Computed values

Experimentally, unstrained Co3Si (P63/mmc) has a = 4.98, c = 4.07 Å (powder). Co3Si (P63/mmc, hexagonal) (+1.5% strain applied along the [1-100] axis) was studied in r2SCAN meta-GGA, where its lattice constant a equals 4.942 Å, its c-axis length equals 3.897 Å, its mass density equals 8.337 g/cm³, its average nearest-neighbour interatomic distance equals 2.410 Å, its minimum first-shell coordination distance d_min of Co equals 2.410 Å and its first-shell Co bond distance (max.) equals 2.475 Å.

Within r2SCAN meta-GGA, MgIn2GeN4 (Pmm2, orthorhombic) is found to have a volume of 13.3 Å^3/atom.

Within GGA-PBEsol, Mg3Zn3Se5Te (P3m1, trigonal) is found to have a volume of 25.2 Å^3/atom.

Cr3Hf2Ta3C8 (P2/m, monoclinic) (+1.5% strain applied along the [001] axis) was studied in HSE06 hybrid DFT, where its magnetic moment equals 0.46 Bohr magnetons per atom.

Within GGA-PBEsol, TiTaNbN3 (P3m1, trigonal) (at 3 gigapascals) is found to have a volume of 10.0 Å^3/atom.

Within r2SCAN meta-GGA, Rb3OsO4 (I4/mmm) is found to have a magnetic moment of 0.12 Bohr magnetons per atom.

Within MS-PBEl, PdGaF6 (P-1, triclinic) is found to have a calculated E_gap of 0.00 eV.

Within HSE06 hybrid DFT, WRu2Pt (Amm2, orthorhombic) ((001) biaxial strain, ε = -1%) is found to have a D(E) averaged from about 0.2 eV below to about 0.2 eV above E_F of 0.431 states/eV per atom.

Within rSCAN, FeGa (Pm-3m, cubic) is found to have a magnetic moment of 1.11 Bohr magnetons per atom.

Mn3WO6 (R-3, rhombohedral) (-0.5% strain applied along the [11-20] axis) was studied in r2SCAN meta-GGA (remark: not the ground state; doubtful), where its harmonic mean of the directional hole effective masses equals 2.341 m₀.

Mg2CoPN4 (I-42m, tetragonal) was studied in MS-B86bl, where its maximum local spin moment equals 2.551 μ_B.

Measurements on TiAu (Pm-3m) at ambient pressure find a volume of 17.23 Å³/atom (diffraction). B2 TiAu (at 5 gigapascals) was studied in r2SCAN meta-GGA, where its volume equals 16.8 Å^3/atom.

AgCa2GaTe4 (I-42m, tetragonal) was studied in MACE-MPA-0 (machine-learned potential), where its wavenumber of the lowest-lying optical phonon at the Brillouin zone centre (negative if imaginary) equals 22.61 cm-1.

Within PET-OMat-S (machine-learned potential), PtSeO4 (Cmcm, orthorhombic) is found to have a volume of 12.7 Å^3/atom.

RuFeP4 (P2/m, monoclinic) ((001) biaxial strain, ε = +2%) was studied in rMS-RPBEl, where its effective mass of electrons equals 1.06 m₀.

Mg2Cd2ZnSe5 (Imm2) was studied in PET-OMat-S (machine-learned potential) (remark: without LO-TO splitting), where its maximum zone-center phonon frequency (no LO-TO splitting) equals 313 cm-1.

Within optB88-vdW, RuPt6Ni (P4/mmm, tetragonal) is found to have a magnetic moment of 0.08 Bohr magnetons per atom.

Within r2SCAN meta-GGA, WMoIr2Co4 (Amm2) is found to have a bulk modulus of 278 GPa.

Within r2SCAN meta-GGA, Ti2Cu2WRu3 (P4mm, tetragonal) is found to have a mass density of 10.59 g/cm³, an average nearest-neighbour interatomic distance of 2.575 Å, a lattice constant a of 3.112 Å, a c-axis length of 11.49 Å and a mean distance between the Cu site and its first-shell neighbors of 2.696 Å.

Within DD-r²SCANH+SOC, ordered Mg0.4Zn0.6S0.4Se0.6 (Imm2, orthorhombic) ((010) biaxial strain, ε = -1%) is found to have a calculated E_gap of 3.58 eV.

orthorhombic Bi2Se3 ((001) biaxial strain, ε = +1.5%) was studied in r2SCAN meta-GGA, where its first-shell Se bond distance (max.) equals 3.220 Å and its strain component in the direction normal to (001) equals -1.011 %.

Within HSE12s, FePt3 (I4/mmm, tetragonal) (under biaxial strain of +1.5% in the (001) plane, other dimensions fixed) (remark: doubtful) is found to have a strain-induced change in total energy of 10.35 meV per atom and a mean biaxial stress (tension positive) of 7.185 GPa.

Ca2CrO3Br (P4/nmm, tetragonal) was studied in DFT-LDA (remark: not the ground state), where its maximum local spin moment equals 2.267 μ_B.

Cu5RhPt2 (P3m1, trigonal) was studied in GGA-PBEsol, where its volume equals 12.8 Å^3/atom.

KTe (Pbam) (on the lattice of RbTe) was studied in HSE06 hybrid DFT, where its average nearest-neighbour interatomic distance equals 3.221 Å and its average K-site bond length (11 nearest neighbors) equals 3.864 Å.

Within WC, NbPt5Pd2 (I4/mmm, tetragonal) is found to have a D(E) averaged from about 0.2 eV below to about 0.2 eV above E_F of 0.958 states/eV per atom.

Mn4P3 (C2/m) (at 12 GPa) was studied in r²SCAN+rVV10, where its magnetic moment equals 1.26 Bohr magnetons per atom.

Si2PN3 (P21) was studied in MACE-MPA-0 (machine-learned potential), where its ΔE_f equals -0.12 eV per atom.

Cu2PtNiAl4 (Fmm2, orthorhombic) was studied in DFT-LDA (remark: doubtful: it includes the strain energy of another functional's geometry), where its energy difference ΔE with respect to the P4/mmm ordered configuration equals -11.09 meV per atom.

Ta6W5Al (Immm, orthorhombic) was studied in GGA-PBEsol, where its θ_D from elastic constants equals 313.3 K.

CaMoMnP2 (I-4m2, tetragonal) was studied in PET-OMat-S (machine-learned potential), where its wavenumber of the lowest-lying optical phonon at the Brillouin zone centre (negative if imaginary) equals 151.9 cm-1.

Cs2AuBi (Cmcm) was studied in TASK, where its effective mass of electrons equals 0.71 m₀.